{"compound": "Ca2LaMg2In2", "space_group": "R-3m", "method": "r2SCAN", "unscreened plasma energy of the conduction electrons [eV]": 2.44, "smallest principal value of unscreened ħω_p [eV]": 2.08, "lowest plasmon frequency [eV]": 10.74, "solar absorptance αs (opaque) [%]": 47, "luminous transmittance T_lum for a 10 nm thin film [%]": 28, "spectral extent of optical hyperbolicity [eV]": 0.00}
{"compound": "Li2CuN", "space_group": "Pnma", "method": "r2SCAN", "average volume per atom [Å^3/atom]": 10.6}
{"compound": "CoIn6Bi2", "space_group": "P-62m", "method": "r2SCAN+rVV10", "cobalt 3d density of states at the Fermi energy per eV per cobalt atom": 1.16, "indium 5s density of states at the Fermi energy per eV per indium atom": 0.13, "indium 5p density of states at the Fermi energy per eV per indium atom": 0.27, "bismuth 6s density of states at the Fermi energy per eV per bismuth atom": 0.066, "bismuth 6p density of states at the Fermi energy per eV per bismuth atom": 0.42}
{"compound": "LaSbS3", "space_group": "P21/c", "method": "r2SCAN+rVV10 shifted to the HSE06 gap", "theoretical absorption edge offset above Eg [eV]": 0.51, "photon energy hν at the 10 per micron onset of direct absorption [eV]": 3.22, "linear absorption coefficient (direct transitions, 589 nm) [per μm]": 0.00, "ideal solar cell efficiency for a 0.5 μm thick absorber with direct absorption only [%]": 6.8}
{"compound": "KBaPb4", "space_group": "F-43m", "method": "r2SCAN", "mean atoms-in-molecules (AIM) basin volume for K [Å³]": 23.0, "mean atoms-in-molecules (AIM) basin volume for Ba [Å³]": 32.7, "mean atoms-in-molecules (AIM) basin volume for Pb [Å³]": 39.2}
{"compound": "Ti6PdAs2", "space_group": "P-62m", "method": "r2SCAN", "spectral extent of optical hyperbolicity [eV]": 0.00, "absorptive part ε2 of the interband dielectric function averaged from 800 to 2500 nm": 41}
{"compound": "Y2MgCrO6", "space_group": "P-1", "method": "r2SCAN+U", "stiffness coefficient c24 [GPa]": 0.8, "stiffness coefficient c25 [GPa]": -11.6, "stiffness coefficient c26 [GPa]": -36.2, "stiffness coefficient c34 [GPa]": -1.9, "stiffness coefficient c35 [GPa]": -27.8, "stiffness coefficient c36 [GPa]": -14.8}
{"compound": "Rb2NaSbCl6", "space_group": "Fm-3m", "method": "r2SCAN+rVV10", "electron effective mass m* [m₀]": 0.62}
{"compound": "Na4Y3CrS8", "space_group": "R-3m", "method": "r2SCAN", "largest magnetic moment from the spin density integrated over an atomic sphere [μB]": 2.90}
{"compound": "Zr2AtCl5", "space_group": "Amm2", "method": "r2SCAN+rVV10", "average Bader charge of Zr [e]": 1.92, "average Bader charge of At [e]": -0.45, "average Bader charge of Cl [e]": -0.68}
{"compound": "AcPdSi3", "space_group": "I4mm", "method": "r2SCAN", "volume-normalized absorption cross section of a small nanosphere in water (400–700 nm) [μm²/μm³]": 11, "volume-normalized absorption cross section of a small nanosphere in water (700–1350 nm) [μm²/μm³]": 5.2}
{"compound": "Ca4SbI5", "space_group": "C2/m", "method": "r2SCAN+rVV10 shifted to the HSE06 gap", "refractive index in the long-wavelength limit": 2.15, "electronic contribution to the dielectric constant": 4.61, "real part of the complex refractive index at 589 nm": 2.33, "birefringence in the long-wavelength limit": 0.032, "birefringence at 589 nm": 0.154, "photon energy hν at the 1 per micron onset of direct absorption [eV]": 2.22}
{"compound": "AgSbSe2", "space_group": "Cm", "method": "r2SCAN+rVV10", "silver 4d density of states at the Fermi energy per eV per silver atom": 0.011, "antimony 5s density of states at the Fermi energy per eV per antimony atom": 0.007, "antimony 5p density of states at the Fermi energy per eV per antimony atom": 0.017, "selenium 4p density of states at the Fermi energy per eV per selenium atom": 0.025}
{"compound": "Rb2Nb2P2S11", "space_group": "P21/m", "method": "r2SCAN+rVV10", "hole effective mass along b [m₀]": 1.9, "mh* (2° from a*) [m₀]": 27}
{"compound": "Ag2CdSnSe2S2", "space_group": "C2", "method": "r2SCAN", "Eg (r2SCAN, no SOC) [eV]": 0.44}
{"compound": "K2LiVF6", "space_group": "Fm-3m", "method": "r2SCAN+U", "average Bader charge of K [e]": 0.89, "average Bader charge of Li [e]": 0.93, "average Bader charge of V [e]": 2.10, "average Bader charge of F [e]": -0.80}
{"compound": "C3H5NO", "space_group": "P21/c", "method": "r2SCAN+rVV10", "magnitude of CQ(N) [MHz]": 2.64, "max. NQR freq. (N) [MHz]": 2.24}
{"compound": "Cu5Au2Zn4", "space_group": "C2/m", "method": "r2SCAN", "density of states at the Fermi level [per eV per atom]": 0.27}
{"compound": "strontium hexaferrite (SrFe12O19)", "method": "r2SCAN+U", "bulk/shear modulus ratio": 2.44, "vl [km s⁻¹]": 7.46, "shear-wave speed cs [km s⁻¹]": 3.84, "average acoustic velocity [km s⁻¹]": 4.30, "Debye temperature [K]": 579, "minimum lattice thermal conductivity [W/m-K]": 1.7}
{"compound": "Na3VF6", "space_group": "P21/c", "method": "r2SCAN+U", "stiffness coefficient c11 [GPa]": 84.6, "stiffness coefficient c12 [GPa]": 40.2, "stiffness coefficient c13 [GPa]": 29.4, "stiffness coefficient c22 [GPa]": 105, "stiffness coefficient c23 [GPa]": 32.1, "stiffness coefficient c33 [GPa]": 86.9}
{"compound": "RaPbSe2", "space_group": "Pmm2", "method": "r2SCAN+rVV10 shifted to the HSE06 gap", "refractive index in the long-wavelength limit": 2.84, "electronic contribution to the dielectric constant": 8.04, "real part of the complex refractive index at 589 nm": 3.55, "birefringence in the long-wavelength limit": 0.351, "birefringence at 589 nm": 1.063, "photon energy hν at the 1 per micron onset of direct absorption [eV]": 1.72}
{"compound": "Ti2CoCu", "space_group": "P4/mmm", "method": "r2SCAN", "magnitude of CQ(Co) [MHz]": 8.14, "max. NQR freq. (Co) [MHz]": 1.74, "electric field gradient (EFG) Vzz at copper nuclei [×10²¹ V/m²]": 0.40, "EFG asymmetry parameter η at the Cu site": 0.00, "magnitude of CQ(Cu) [MHz]": 2.11, "max. NQR freq. (Cu) [MHz]": 1.05}
{"compound": "AuGaSe2", "space_group": "P42/m", "method": "r2SCAN+rVV10", "basal-plane hole effective mass [m₀]": 1.0, "c-axis hole mass mh,c [m₀]": 0.44}
{"compound": "Rb3Tl2I5", "space_group": "C2/m", "method": "r2SCAN+rVV10", "electron effective mass for density of states calculations [m₀]": 1.3, "CB effective density of states at room temperature [cm^-3]": 3.6e+19, "energy offset of the second conduction band from the first [eV]": 0.62, "hole eff. mass [m₀]": 4.0, "valence-band density-of-states effective mass [m₀]": 6.0, "VB effective density of states at room temperature [cm^-3]": 3.7e+20}
{"compound": "Rb2NaAlP2", "space_group": "Ibam", "method": "r2SCAN+rVV10", "energy above the convex hull [meV per atom]": 0.0, "cohesive energy (E_coh) [eV per atom]": 2.97, "crystal density [g cm⁻³]": 2.96}
{"compound": "EuPdAl4Si2", "space_group": "P4/mmm", "method": "r2SCAN", "Eu local moment [μB]": 6.81}
{"compound": "Sr4Pt3Zn", "space_group": "Pmm2", "method": "r2SCAN", "remark": "metallic, and in good metals electrons carry most of the heat", "bulk/shear modulus ratio": 2.10, "vl [km s⁻¹]": 3.14, "shear-wave speed cs [km s⁻¹]": 1.70, "average acoustic velocity [km s⁻¹]": 1.89, "Debye temperature [K]": 187, "minimum lattice thermal conductivity [W/m-K]": 0.40}
{"compound": "Cr3GeN", "space_group": "P-421m", "method": "r2SCAN", "average volume per atom [Å^3/atom]": 12.6, "observed": "volume 11.59 Å³/atom (diffraction)"}
{"compound": "Ba3Ga2Al4", "space_group": "C2/m", "method": "r2SCAN", "plasma frequency [eV]": 2.71, "root mean square (RMS) electron velocity on the Fermi surface [×10⁵ m/s]": 3.96, "electrical resistivity times electron MFP [×10⁻¹⁶ Ω m²]": 30.1, "smallest intraband plasma frequency [eV]": 1.87, "maximum plasma energy ħω_p [eV]": 3.45, "figure of merit ρλ along the optimal transport axis [×10⁻¹⁶ Ω m²]": 19.2}
{"compound": "BaPdAu11", "space_group": "C2/m", "method": "r2SCAN", "formation enthalpy [eV per atom]": -0.24}
{"compound": "Ba3BiO3Cl3", "space_group": "Pnma", "method": "r2SCAN+rVV10", "average volume per atom [Å^3/atom]": 25.2, "observed": "volume 25.55 Å³/atom (diffraction)"}
{"compound": "La3Rh7Sb4", "space_group": "C2/m", "method": "r2SCAN", "density of states at the Fermi level [per eV per atom]": 0.53}